{"compound": "BeAg2GeSe4", "space_group": "I-4", "system": "point defect Cl(Se), 1 of 16 replaced", "method": "DFT-r2SCAN", "calculated maximum bandgap in the neighbourhood of the Fermi energy [eV]": 0.462, "calculated electronic gap between occupied and empty levels [eV]": 0.462}
{"compound": "AgGeSiP3 (010) surface", "space_group": "Cm", "system": "3.8 Å thick", "method": "r²SCAN+SOC", "VBM depth below vacuum [eV]": 5.43}
{"compound": "MnAl6", "space_group": "Cmcm", "system": "As substituting for Mn, 1 in 4", "method": "optPBE-vdW", "density of electronic states g(E) within roughly 0.4 eV on either side of the Fermi level [states/eV per atom]": 0.419}
{"compound": "Hf2NiCu3Al2 (11-20) surface", "space_group": "P3m1", "system": "6.2 Å thick", "method": "DFT-r2SCAN", "density of electronic states g(E) within roughly 0.2 eV on either side of the Fermi level [states/eV per atom]": 0.649}
{"compound": "InAlAs2 (11-20) surface", "space_group": "P3m1", "system": "16.6 Å thick", "method": "DFT (LDA)", "calculated energy gap [eV]": 0.86}
{"compound": "ZrCuGaSe3", "space_group": "Cmcm", "method": "MS1", "remark": "doubtful: it includes the strain energy of another functional's geometry", "formation energy [eV per atom]": -0.77}
{"compound": "PtNi2", "system": "(010)-oriented slab, t ≈ 11 Å, outermost Ni atoms replaced with Pd", "method": "DFT-r2SCAN", "density of electronic states g(E) within roughly 0.2 eV on either side of the Fermi level [states/eV per atom]": 0.989, "spin polarisation in the vicinity of the Fermi level [%]": -64.06, "largest single-site spin moment (m_max) [μ_B]": 1.004}
{"compound": "Ca10Bi4O3", "space_group": "I4/mmm", "system": "point defect N(O) (6-fold site), 1 of 6 replaced", "method": "DFT-HSE06", "remark": "doubtful", "density of electronic states g(E) within roughly 0.4 eV on either side of the Fermi level [states/eV per atom]": 0.275}
{"compound": "Ti5CrRh4 (110) surface", "space_group": "P4/mmm", "system": "8.4 Å thick", "method": "DFT-r2SCAN", "remark": "doubtful", "density of electronic states g(E) within roughly 0.2 eV on either side of the Fermi level [states/eV per atom]": 0.745, "spin polarisation in the vicinity of the Fermi level [%]": -8.91, "largest single-site spin moment (m_max) [μ_B]": 3.358}
{"compound": "Ni2Zn2Ge", "space_group": "P-3m1", "method": "r²SCAN+rVV10", "density of electronic states g(E) within roughly 0.2 eV on either side of the Fermi level [states/eV per atom]": 0.416}
{"compound": "NbVO5", "space_group": "Pnma", "system": "In substituting for V, 1 in 4", "method": "DFT-r2SCAN", "remark": "doubtful: the moment doesn't fit the electron count, so bands are partly filled on this k-mesh", "net spin magnetic moment per cell [μ_B]": 1.5, "largest single-site spin moment (m_max) [μ_B]": 0.564}
{"compound": "Pb2Sn4S3Se3 (110) surface", "space_group": "P2/m", "system": "10.8 Å thick", "method": "DFT-PBEsol", "VBM depth below vacuum [eV]": 4.64}
{"compound": "TeO2", "space_group": "Pmc21", "observed": "TeO2 (P41212): volume 14.70 Å³/atom (diffraction)", "method": "HSE06+D3", "average volume per atom [Å^3/atom]": 15.6}
{"compound": "Pd8AgZn2", "space_group": "C2/m", "system": "neutral H interstitial, 33-atom cell", "method": "DFT-PBEsol", "density of electronic states g(E) within roughly 0.4 eV on either side of the Fermi level [states/eV per atom]": 0.766}
{"compound": "HgP2", "space_group": "Pna21", "system": "(100) surface, 9.8 Å film", "method": "DFT-HSE06", "E_surf [J m⁻²]": 0.34}
{"compound": "LaIr2Al3", "space_group": "Cmcm", "method": "DFT-PBEsol", "remark": "without LO-TO splitting", "highest phonon wavenumber at q = 0 (without LO–TO splitting) [1/cm]": 468}
{"compound": "CoPt2Pd", "space_group": "R-3m", "method": "DFT-PBEsol", "C12 [GPa]": 179.2, "C13 [GPa]": 154.4, "C33 [GPa]": 403.4, "C44 [GPa]": 76.70, "largest single-site spin moment (m_max) [μ_B]": 2.022, "Poisson's ratio (Voigt–Reuss–Hill average)": 0.322}
{"compound": "SrPt3P", "space_group": "C2/m", "system": "point defect La(Sr), 1 of 6 replaced", "method": "DFT-PBEsol", "substitution energy E_sub [eV]": -1.12}
{"compound": "Cu2InAlSe4 (100) surface", "space_group": "I-42m", "system": "14.2 Å thick", "method": "vdW-DF2", "remark": "doubtful: it includes the strain energy of another functional's geometry", "E_surf [J m⁻²]": 0.49}
{"compound": "BaMgBiH (11-20) surface", "space_group": "P3m1", "system": "9.6 Å thick", "method": "DFT-HSE06", "film thickness t from the outermost nuclear positions [Å]": 9.436, "separation of the closest pair of atoms [Å]": 1.799}
{"compound": "HfSn4S2Se8", "space_group": "P3m1", "method": "DFT-HSE06", "calculated maximum bandgap in the neighbourhood of the Fermi energy [eV]": 1.139, "calculated electronic gap between occupied and empty levels [eV]": 1.139}
{"compound": "YZrN2 (110) surface", "space_group": "P4/mmm", "system": "7.0 Å thick", "method": "DFT-r2SCAN", "E_surf [J m⁻²]": 1.27}
{"compound": "tribarium silicate", "space_group": "P-43m", "method": "SevenNet-0+D3(BJ) (machine-learned potential)", "bulk modulus K [GPa]": 77}
{"compound": "Ti3NbFe2 (110) surface", "space_group": "P4/mmm", "system": "6.2 Å thick", "method": "DFT-PBEsol", "density of electronic states g(E) within roughly 0.2 eV on either side of the Fermi level [states/eV per atom]": 0.806}
{"compound": "Au6GeBi2 (0001) surface", "space_group": "P-3m1", "system": "5.8 Å thick", "method": "DFT-r2SCAN", "remark": "doubtful", "density of electronic states g(E) within roughly 0.2 eV on either side of the Fermi level [states/eV per atom]": 0.350}
{"compound": "Mg2ZrTiN4", "space_group": "P2/m", "system": "neutral point defect V(Zr), 48 atoms per supercell", "method": "DFT (LDA)", "remark": "doubtful: the moment doesn't fit the electron count, so bands are partly filled on this k-mesh", "net spin magnetic moment per cell [μ_B]": 1.376, "largest single-site spin moment (m_max) [μ_B]": 0.230}
{"compound": "InAl3PAs3", "space_group": "P3m1", "system": "(11-20) surface, 8.1 Å film", "method": "DFT-HSE06", "calculated energy gap [eV]": 2.29}
{"compound": "Mg2Sc3Pd4", "space_group": "P-3m1", "method": "DFT-r2SCAN", "length of lattice vector a [Å]": 4.575, "c [Å]": 8.803, "calculated density [g/cm³]": 6.340, "mean NN distance [Å]": 2.725, "separation of the closest pair of atoms [Å]": 2.700}
{"compound": "Sc5CNCl7", "space_group": "P-1", "system": "pair in the far arrangement", "method": "PET-MAD-S 1.6 (machine-learned potential)", "pair interaction energy (negative = attractive) [eV]": -0.693}
{"compound": "SnGeTe2", "space_group": "C2", "method": "DFT-r2SCAN", "length of lattice vector a [Å]": 7.542, "unit-cell edge length b [Å]": 13.85, "c [Å]": 7.583}
{"compound": "Mg7Ga4", "space_group": "P-6m2", "system": "Pb substituting for Ga (11-fold site), 1 in 12", "method": "DFT (LDA)", "density of electronic states g(E) within roughly 0.4 eV on either side of the Fermi level [states/eV per atom]": 0.326}
{"compound": "GeTe", "system": "(100) film, about 12 Å thick, with Pb for the outermost Ge", "method": "DFT-PBEsol", "electron affinity χ [eV]": 3.88}